First-principles data

When NbCr2RuCN (Pm) (+1% biaxial strain in the (001) plane) is calculated with PBE, the atomic volume is 11.3 Å3/atom.
When tetragonal InPS₄ (#82) is calculated with PBEsol, the atomic volume is 23.9 Å3/atom. As measured, it has a volume of 23.87 Å³/atom (diffraction).
We ran PBE+D4 on alpha-arsenic (-1.2% uniaxial strain along [1-100]) and found that its atomic volume is 20.8 Å3/atom. Measurements on unstrained As (R-3m) find a volume of 21.53 Å³/atom (diffraction).
When orthorhombic lithium hydrosulfide (LiHS) (#54) is calculated with PBE, the calculated direct band gap is 3.451 eV.